DFT results

DFT-PBEsol run on LuGaO3 in #156 finished: lowest zone-centre optic mode frequency (negative when imaginary) = 88.34 cm-1, mean clamped-ion dielectric constant = 4.640, long-wavelength refractive index n_∞ averaged over polarisation directions = 2.154
GW (G0W0@PBE) run on HfPtS4 in #10, -2.4% biaxial strain in the (100) plane finished: calculated VBM–CBM gap = 1.4 eV
DFT-r2SCAN run on Na2TiCrO6 in #123 finished: E_f = -2.2 eV/atom
GFN1-xTB (tight binding) run on In6AlP5As2 in R3m, +3% biaxial strain in the (0001) plane, other dimensions held finished: total energy per atom referenced to zero strain = 19.36 meV/atom, average of the two in-plane principal stresses (tension taken as positive) = 3.743 GPa
DFT-PBE run on pyrite-type palladium diarsenide finished: Poisson's ratio ν_H in the Hill approximation = 0.301, speed of sound (longitudinal, polycrystalline) = 4.854 km s⁻¹, shear sound speed (polycrystalline) = 2.589 km s⁻¹, Debye temperature from elastic constants = 324.6 K
DFT-PBEsol run on ordered InP0.8Sb0.2 in #119, +2% uniaxial strain along [100] finished: total energy per atom referenced to zero strain = 2.533 meV/atom, uniaxial stress (+ tensile, − compressive) = 1.513 GPa
DFT-PBE run on NbBGe2 in R3m finished: DOS within ~0.2 eV of E_F = 0.335 states/eV per atom, Fermi-surface average of v_F = 6.495 10⁵ m/s
CHGNet 0.3.0 (machine-learned potential) run on MgO in Fm-3m finished: atomic volume = 10 Å³/atom [experiment: volume 9.35 Å³/atom (300 K, diffraction)]
SevenNet-l3i5 (machine-learned potential) run on Pb3ZrTi2O9 in #99, +0.75% biaxial strain in the (001) plane finished: atomic volume = 14 Å³/atom
PBE+D3(BJ) run on 1T-hafnium disulphide in #164, +2.4% biaxial strain in the (0001) plane, other dimensions held finished: mean nearest-neighbor separation = 2.556 Å, shortest Hf nearest-neighbour distance = 2.556 Å, longest Hf–X distance (X = first-shell neighbor) = 2.556 Å
DFT (LDA) run on 6R-CaSi2 in R-3m finished: DOS within ~0.2 eV of E_F = 0.178 states/eV per atom
DFT-PBE run on PtNi3GeSi3 in Pm finished: E_f = -0.5 eV/atom
DFT-PBEsol run on ScIn3Al2N6 in Cm finished: E_f = -0.7 eV/atom
Tersoff (force field) run on wurtzite GaAs in P63mc, +3% biaxial strain in the (0001) plane, other dimensions held finished: lowest zone-centre optic mode frequency (negative when imaginary) = 98.98 cm-1
PET-OMat-S+D3(BJ) (machine-learned potential) run on cubic BTO in #221 finished: atomic volume = 13 Å³/atom [experiment: volume 13.61 Å³/atom (diffraction)]
PET-OMat-S+D3(BJ) (machine-learned potential) run on GeHf5N8 in #6 finished: incompressibility = 138 GPa
DFT-PBE run on Sc2InGaO6 in #164 finished: effective mass of electrons = 0.29 mₑ
HSE06@PBE run on CaSnO2, sheet finished: conduction band minimum below the vacuum level = 1.8 eV
PET-OMAD-S+D3(BJ) (machine-learned potential) run on Sb4Al2P3As3 in #156, at 3 GPa finished: atomic volume = 24 Å³/atom
DFT-PBE run on ScSn2NbO6 in P4/mmm (remark: doubtful: it includes the strain energy of another functional's geometry) finished: E_f = -2.1 eV/atom
DFT-PBEsol run on Ge2SnN4 in #9 finished: average nearest-neighbor distance at the 4-coordinate Sn site = 2.015 Å
GFN1-xTB (tight binding) run on B6N5P in #8 finished: incompressibility = 317 GPa
CHGNet 0.3.0+D3(BJ) (machine-learned potential) run on ScAlN2 in R-3m, -1% biaxial strain in the (0001) plane finished: atomic volume = 9 Å³/atom
TPSS run on rock-salt AlSb in Fm-3m finished: E_f = 0.1 eV/atom [experiment: AlSb (F-43m): formation enthalpy -50.4 kJ/mol (298 K)]
DFT-PBEsol run on B4AlNP4 in #160 finished: lowest zone-centre optic mode frequency (negative when imaginary) = 122.7 cm-1, mean clamped-ion dielectric constant = 8.570, long-wavelength refractive index n_∞ averaged over polarisation directions = 2.927
PET-OMat-S (machine-learned potential) run on ZnMn2O4 in Imma finished: atomic volume = 11 Å³/atom [experiment: ZnMn2O4 (I41/amd): volume 10.80 Å³/atom (diffraction)]
AM05 run on Zn3SeTe2 in P-3m1 finished: calculated VBM–CBM gap = 0.0 eV
DFT-r2SCAN run on BeO in P42/mnm, +1% biaxial strain in the (001) plane finished: lowest zone-centre optic mode frequency (negative when imaginary) = 193.5 cm-1, mean clamped-ion dielectric constant = 2.879 [experiment: unstrained BeO (wurtzite, P63mc): electronic permittivity 3]
non-SCC DFTB (tight binding) run on 3C-SiC in F-43m, -0.5% uniaxial strain along [001] finished: atomic volume = 11 Å³/atom [experiment: unstrained SiC (F-43m): volume 10.35 Å³/atom (diffraction)]
LAK run on NaSrTa2O6 in #65 finished: atomic volume = 13 Å³/atom
DFT-PBE run on ScB2N3 in Cm, +1.5% biaxial strain in the (001) plane finished: lattice parameter a = 10.98 Å, cell length b = 2.729 Å, unit-cell edge length c = 7.448 Å, density = 3.336 g/cm3, mean nearest-neighbor separation = 1.590 Å, shortest Sc nearest-neighbour distance = 1.991 Å
DFT (LDA) run on wurtzite indium(III) antimonide in #186 finished: atomic volume = 34 Å³/atom [experiment: InSb (F-43m): volume 33.85 Å³/atom (diffraction)]